Computed values

wurtzite indium(III) phosphide (P63mc) / OFR2 / volume: 25.4 Å³/atom; vs expt.: InP (F-43m): volume = 25.03 Å³/atom (diffraction)
Mg2Mn2S3Se (Cm) / r²SCAN / net moment: 0.00 μB/atom
RbCrSnSe4 (P1), P1 ordering, 67% unlike pairs / HSE (remark: doubtful: it includes the strain energy of another functional's geometry) / energy relative to the Pm order: 1.306 meV/atom
HfCoCu4 (F-43m) / GGA-PBEsol / energy of formation: -0.07 eV/atom